Pb2TiSnO6 in P4/mmm
functional: SevenNet-l3i5 (machine-learned potential)
second-order elastic constant C44: 81.38 GPa

B2 NiAl
functional: DFT (r2SCAN)
second-order elastic constant C44: 135.4 GPa
melting temperature Tm: 2048 K
isotropic Poisson ratio (VRH): 0.302
isotropic aggregate VP: 6.992 km/s
aggregate shear-wave velocity VS: 3.724 km/s
ΘD (elastic): 545.3 K
expt.: C44 112.1 GPa (B2), melting point 1955 K (differential thermal analysis), Poisson's ratio 0.31 (CsCl type (B2))

LiAlS2 in P3m1, trigonal
functional: MACE-MPA-0 (machine-learned potential)
second-order elastic constant C44: 11.99 GPa
isotropic Poisson ratio (VRH): 0.314
isotropic aggregate VP: 5.794 km/s
aggregate shear-wave velocity VS: 3.016 km/s
ΘD (elastic): 369.6 K

BiAsSeTe2 in R3m, rhombohedral
functional: PET-OMat-S+D3(BJ) (machine-learned potential)
second-order elastic constant C44: 24.58 GPa